{"formula": "sulvanite Cu₃NbTe₄", "sg": "P4̄3m", "xc": "r²SCAN+rVV10", "cell volume per atom [Å^3/atom]": 27}
{"formula": "MgVSi2O6", "sg": "C2/c", "xc": "DFT (r2SCAN)", "cell volume per atom [Å^3/atom]": 11}
{"formula": "LiCN", "sg": "Pnma", "lab value": "volume 17.69 Å³/atom (diffraction)", "xc": "r²SCAN+rVV10", "cell volume per atom [Å^3/atom]": 16}
{"formula": "SbTeSe₄", "sg": "P2/m", "xc": "DFT (PBEsol)", "cell volume per atom [Å^3/atom]": 26}
{"formula": "Y₂PtGa₃", "sg": "Cm", "xc": "DFT (r2SCAN)", "cell volume per atom [Å^3/atom]": 20}
{"formula": "Zn3P2S8", "sg": "C2", "lab value": "Zn3P2S8 (P-4n2): volume 21.31 Å³/atom (diffraction)", "xc": "DFT (r2SCAN)", "cell volume per atom [Å^3/atom]": 22}
{"formula": "Ti₆Al₂C", "sg": "P3̄m1", "xc": "DFT (r2SCAN)", "cell volume per atom [Å^3/atom]": 15}
{"formula": "Ca₉Sn₃O₂", "sg": "P4/mmm", "xc": "r²SCAN+rVV10", "cell volume per atom [Å^3/atom]": 25}
{"formula": "InPb₃Bi", "sg": "P2₁/m", "xc": "r²SCAN+rVV10", "cell volume per atom [Å^3/atom]": 30}
{"formula": "Li₅Cu₂Ge₂", "sg": "P3̄m1", "xc": "r²SCAN+rVV10", "cell volume per atom [Å^3/atom]": 14}
{"formula": "Sr₁₆Co₇MnTe₈O₄₈", "sg": "P1̄", "xc": "r²SCAN+U", "cell volume per atom [Å^3/atom]": 13}
{"formula": "TiMo2AlC2", "sg": "P63/mmc", "xc": "DFT (PBEsol)", "cell volume per atom [Å^3/atom]": 12}